crystal	symmetry	system	method	V/N [Å³ per atom]	observed
monoclinic AgPAsN	#5	-	DFT (PBEsol)	16.3	-
monoclinic GaAl3Ir2Zr2	#8	(010) in-plane biaxial strain of +1%	DFT (r2SCAN)	17.1	-
rhombohedral V2Ti2C3	#166	-	DFT (PBEsol)	10.4	-
tetragonal Rh2V5Ta	#115	(001) in-plane biaxial strain of +2%	PET-OMAD-S (machine-learned potential)	14.1	-
cubic PdZrSr2O6	#225	-	DFT (PBEsol)	12.8	-
rhombohedral carbonyl sulfide (COS)	#160	P = 2 GPa	HSE06+D3	18.5	-
CoNiAs	P-62m	-	OFR2	11.8	-
Mo2Zr2S5Te3	P3m1	-	rVV10	23.3	-
triclinic C22H10Cl4N2	#2	P = 1.5 GPa	r2SCAN+D3(BJ)	11.0	C22H10Cl4N2 (P-1) at ambient pressure: volume = 12.57 Å³/atom (174 K, diffraction)
Cu3S2Se	R3m	-	N12	17.9	-
BaCrS2	P4/nmm	-	DFT (LDA)	22.1	-
triclinic C26H10F2N4S2	#2	P = 2 GPa	rVV10	10.0	C26H10F2N4S2 (P-1) at ambient pressure: volume = 11.63 Å³/atom (298 K, diffraction)